Computed values

At the SevenNet-0 (machine-learned potential) level, Ba₂CuO₂F (R-3m, No. 166) shows an elastic constant C44 of 14.02 GPa, an isotropic Poisson ratio (VRH) of 0.403, a longitudinal wave velocity of the polycrystalline aggregate of 3.450 km s⁻¹, an isotropic aggregate V_S of 1.389 km s⁻¹ and an elastic Debye temperature θ_D of 165.8 K.

In experiments on unstrained MoGe2 (phase not stated), the band gap is 0 eV (metallic, no gap). According to vdW-DF3-opt2, MoGe₂ (P6₂22, No. 180) (+1.5% biaxial (0001) strain at constant perpendicular cell length) has a computed band gap of 0.00 eV.

According to rev-vdW-DF2, Hf₂Zr₃Se₄Te₆ (Cm, No. 8) (uniaxial strain ε = -4.5% along [100]) has an atomic volume of 27.6 Å^3/atom.

When Sb2Se3 (Pnma) is measured, the formation enthalpy is -128 kJ/mol (at 298.15 K, by direct synthesis calorimetry). At the r2SCAN+rVV10 level, rhombohedral Sb₂Se₃ shows a formation energy per atom of -0.27 eV atom⁻¹.

According to PBEsol, MgPb₃Se₂Te₂ (Cmm2, No. 35) has a computed band gap of 0.49 eV.

At the EAM (force field) level, Co₂Pd₂Ni₃ (R3m, No. 160) shows an atomic volume of 12.3 Å^3/atom.

According to r2SCAN+rVV10, C8H2Cl4O4 (C2/m) has a direction-averaged hole mass m_h (harmonic mean) of 4.108 m₀.

At the PBEsol level, CoNi3Al2 (P4mm) shows a formation energy per atom of -0.38 eV atom⁻¹.